Calculated properties

GGA-PBEsol run on tetragonal Au3 V1 (I4/mmm, No. 139) (remark: not the ground state) finished: isotropic aggregate V_P = 3.728 km s⁻¹, S-wave velocity of the polycrystalline material = 1.671 km s⁻¹, Debye temperature from elastic constants = 221.4 K
GGA-PBEsol run on tetragonal Fe2 Ni1 Pt1 (P4/mmm, No. 123) finished: isotropic aggregate V_P = 5.329 km s⁻¹, S-wave velocity of the polycrystalline material = 2.883 km s⁻¹, Debye temperature from elastic constants = 416.8 K
MACE-MPA-0 (machine-learned potential) run on cubic Al1 Te1 (Fm-3m, No. 225), on the lattice of InTe finished: isotropic aggregate V_P = 3.335 km s⁻¹, S-wave velocity of the polycrystalline material = 1.979 km s⁻¹, Debye temperature from elastic constants = 207.3 K
r²SCAN run on tetragonal Ca1 Co1 Ni1 Sn2 (I-4m2, No. 119) finished: isotropic aggregate V_P = 4.092 km s⁻¹, S-wave velocity of the polycrystalline material = 1.965 km s⁻¹, Debye temperature from elastic constants = 240.6 K
PET-OMat-S (machine-learned potential) run on cubic Hf3 Mg1 N4 (Pm-3m, No. 221) finished: isotropic aggregate V_P = 6.433 km s⁻¹, S-wave velocity of the polycrystalline material = 3.872 km s⁻¹, Debye temperature from elastic constants = 566.9 K
GGA-PBEsol run on SrScS2 (Imma), C2/m order finished: isotropic aggregate V_P = 6.029 km s⁻¹, S-wave velocity of the polycrystalline material = 3.537 km s⁻¹, Debye temperature from elastic constants = 421.4 K
GGA-PBEsol run on VCuCd2 (P4/mmm) (remark: not the ground state) finished: isotropic aggregate V_P = 4.187 km s⁻¹, S-wave velocity of the polycrystalline material = 2.176 km s⁻¹, Debye temperature from elastic constants = 285.2 K
GGA-PBEsol run on hexagonal Ge2 Pu1 (P6/mmm, No. 191) (remark: not the ground state) finished: isotropic aggregate V_P = 3.204 km s⁻¹, S-wave velocity of the polycrystalline material = 1.526 km s⁻¹, Debye temperature from elastic constants = 187.6 K
GGA-PBEsol run on rhombohedral O3 Sb1 Sc1 (R3m, No. 160) finished: isotropic aggregate V_P = 5.192 km s⁻¹, S-wave velocity of the polycrystalline material = 2.647 km s⁻¹, Debye temperature from elastic constants = 361.7 K
PET-MAD-S 1.6 (machine-learned potential) run on cubic Pd7 Tl1 (Fm-3m, No. 225) finished: isotropic aggregate V_P = 3.960 km s⁻¹, S-wave velocity of the polycrystalline material = 1.647 km s⁻¹, Debye temperature from elastic constants = 221.5 K
HSE run on MgNbFe2 (Fm-3m) (remark: doubtful: the cell is unstable against strain in DFT) finished: isotropic aggregate V_P = 5.338 km s⁻¹, S-wave velocity of the polycrystalline material = 2.721 km s⁻¹, Debye temperature from elastic constants = 359.7 K
PET-MAD-S 1.6 (machine-learned potential) run on K4HF3 (Pm-3m) finished: isotropic aggregate V_P = 4.857 km s⁻¹, S-wave velocity of the polycrystalline material = 2.868 km s⁻¹, Debye temperature from elastic constants = 352.0 K
r²SCAN run on orthorhombic Fe8 Mn1 Pd3 (Pmmm, No. 47) finished: isotropic aggregate V_P = 5.378 km s⁻¹, S-wave velocity of the polycrystalline material = 2.722 km s⁻¹, Debye temperature from elastic constants = 384.9 K
PET-OMat-S (machine-learned potential) run on cubic Cr5 Mn3 (Im-3m, No. 229) finished: isotropic aggregate V_P = 6.414 km s⁻¹, S-wave velocity of the polycrystalline material = 3.549 km s⁻¹, Debye temperature from elastic constants = 525.4 K
MEAM (force field) run on cubic Cr1 Fe1 Mn2 (Fm-3m, No. 225) (remark: doubtful: the cell is unstable against strain in DFT) finished: isotropic aggregate V_P = 5.768 km s⁻¹, S-wave velocity of the polycrystalline material = 3.024 km s⁻¹, Debye temperature from elastic constants = 438.4 K
HSE run on orthorhombic Al8 P5 Sb3 (Amm2, No. 38) finished: isotropic aggregate V_P = 6.355 km s⁻¹, S-wave velocity of the polycrystalline material = 3.609 km s⁻¹, Debye temperature from elastic constants = 417.1 K
PET-OMat-S (machine-learned potential) run on Ir3CuN (Pm-3m) finished: isotropic aggregate V_P = 4.724 km s⁻¹, S-wave velocity of the polycrystalline material = 2.316 km s⁻¹, Debye temperature from elastic constants = 327.1 K
PET-OMAD-S+D3(BJ) (machine-learned potential) run on LiAlC4N4 (P-43m) finished: isotropic aggregate V_P = 5.526 km s⁻¹, S-wave velocity of the polycrystalline material = 1.225 km s⁻¹, Debye temperature from elastic constants = 152.4 K
PET-OMat-S (machine-learned potential) run on IrIn4 (Im-3m), on the lattice of FeIn4 finished: isotropic aggregate V_P = 4.087 km s⁻¹, S-wave velocity of the polycrystalline material = 2.103 km s⁻¹, Debye temperature from elastic constants = 245.4 K
PET-OMAD-S (machine-learned potential) run on L12 TiIr3, at 2 GPa finished: isotropic aggregate V_P = 5.475 km s⁻¹, S-wave velocity of the polycrystalline material = 3.175 km s⁻¹, Debye temperature from elastic constants = 435.6 K
SevenNet-l3i5 (machine-learned potential) run on cubic B6 Y1 (Pm-3m, No. 221) finished: isotropic aggregate V_P = 8.037 km s⁻¹, S-wave velocity of the polycrystalline material = 3.613 km s⁻¹, Debye temperature from elastic constants = 565.8 K [measured: Debye temperature 706 K (CaB6-type cubic, single crystal, calorimetric, low-temperature specific heat)]
GGA-PBEsol run on cubic Ba2 O6 Ru1 Zn1 (Fm-3m, No. 225) (remark: not the ground state) finished: isotropic aggregate V_P = 5.679 km s⁻¹, S-wave velocity of the polycrystalline material = 2.978 km s⁻¹, Debye temperature from elastic constants = 423.2 K
PET-OMAD-S (machine-learned potential) run on cubic In1 N1 Zr3 (Pm-3m, No. 221) finished: isotropic aggregate V_P = 5.129 km s⁻¹, S-wave velocity of the polycrystalline material = 2.531 km s⁻¹, Debye temperature from elastic constants = 324.1 K
MACE-MPA-0 (machine-learned potential) run on cubic Al1 Ca2 O6 Sb1 (Fm-3m, No. 225) finished: isotropic aggregate V_P = 7.940 km s⁻¹, S-wave velocity of the polycrystalline material = 4.593 km s⁻¹, Debye temperature from elastic constants = 669.6 K
B3LYP run on cubic Li1 Lu1 Ni1 Si1 (F-43m, No. 216) finished: isotropic aggregate V_P = 4.635 km s⁻¹, S-wave velocity of the polycrystalline material = 2.516 km s⁻¹, Debye temperature from elastic constants = 341.0 K
GGA-PBEsol run on Be4FeGe (F-43m) finished: isotropic aggregate V_P = 7.301 km s⁻¹, S-wave velocity of the polycrystalline material = 4.213 km s⁻¹, Debye temperature from elastic constants = 677.4 K
PET-OMat-S (machine-learned potential) run on ZrCo7 (Fm-3m) finished: isotropic aggregate V_P = 5.300 km s⁻¹, S-wave velocity of the polycrystalline material = 2.682 km s⁻¹, Debye temperature from elastic constants = 390.6 K
PET-MAD-S 1.6 (machine-learned potential) run on cubic F6 In2 Sn1 (Fm-3m, No. 225) finished: isotropic aggregate V_P = 2.749 km s⁻¹, S-wave velocity of the polycrystalline material = 1.288 km s⁻¹, Debye temperature from elastic constants = 164.5 K
LDA run on HfSi3C4 (P-43m), Imm2 order with 50% unlike pairs finished: isotropic aggregate V_P = 7.630 km s⁻¹, S-wave velocity of the polycrystalline material = 4.054 km s⁻¹, Debye temperature from elastic constants = 599.0 K
EAM (force field) run on Ta6AgAu (Pm-3) finished: isotropic aggregate V_P = 3.984 km s⁻¹, S-wave velocity of the polycrystalline material = 1.825 km s⁻¹, Debye temperature from elastic constants = 230.2 K
MACE-MPA-0 (machine-learned potential) run on cubic Fe1 Rh1 Ta1 Ti1 (F-43m, No. 216) finished: isotropic aggregate V_P = 4.715 km s⁻¹, S-wave velocity of the polycrystalline material = 1.963 km s⁻¹, Debye temperature from elastic constants = 268.9 K
GFN1-xTB (tight binding) run on MgCuAgI4 (Aem2) finished: isotropic aggregate V_P = 2.362 km s⁻¹, S-wave velocity of the polycrystalline material = 1.312 km s⁻¹, Debye temperature from elastic constants = 133.3 K